Calculated properties

Calculations on Na5Al2 in R-3m with SevenNet-0 (machine-learned potential) yield a lowest optical phonon at the zone centre (negative if imaginary) of 51.10 cm⁻¹.
With PBEsol, we obtain for InB3P3Sb in P3m1 a bulk modulus of 109 GPa.
Calculations on TaNb2Ru6Pt3 in C2/m with vdW-DF3-opt1 yield a calculated band gap of 0.0 eV.
With r2SCAN, we obtain for Ca6Al3GaAs8 in P1 a volume of 24 Å³/atom.
With PBEsol, we obtain for sodium hexafluorostannate in P-31m (keeping the Na2TiF6 lattice) (remark: without LO-TO splitting) a top optical phonon of 571 cm-1.
With PBEsol, we obtain for HfZrSi in P4/nmm a bulk modulus of 132 GPa.
Calculations on double perovskite strontium aluminum niobate (-0.8% axial strain in the [110] direction) with HSE06 yield a calculated band gap of 4.5 eV.
Calculations on Ca3CuAl3Si2 in P-62m with HSEsol+SOC yield a calculated band gap of 0.0 eV.
Calculations on RuNi2Al3 in P4/mmm with r2SCAN+rVV10 (remark: doubtful: it includes the strain energy of another functional's geometry) yield an energy of formation of -0.7 eV/atom.
Calculations on CuZn2GaTe4 in I-42m with optB88-vdW (remark: doubtful: it includes the strain energy of another functional's geometry) yield an energy of formation of -0.4 eV/atom.
Calculations on Cu2Te2S in C2/m (keeping the Ag2Te2S lattice) with HSE06 (remark: doubtful: a control may not isolate what it is meant to, or may not be quite as described) yield a density of states within about 0.2 eV of the Fermi level of 0.361 states/eV per atom.
With r2SCAN, we obtain for Mg4Zn2S3Se3 in P3m1 a static permittivity of 8.
Calculations on LiZrRhPb in F-43m with r2SCAN yield a calculated smallest direct gap of 1.959 eV.
With Stillinger-Weber (force field), we obtain for zinc selenide in R3m (-1% biaxial strain parallel to (0001)) a volume of 23 Å³/atom. Measurements on unstrained ZnSe (F-43m) find a volume of 22.76 Å³/atom (diffraction).
Calculations on Zn3CdAl2P2N8 in P1 with PBEsol yield a transverse speed of sound in a polycrystal of 4.285 km/s and an elastic Debye temperature of 644.1 K.
Calculations on SrLa2AlO in P4/mmm with r2SCAN yield a resistivity times mean free path, ρλ (along c) of 35.95 10⁻¹⁶ Ω m².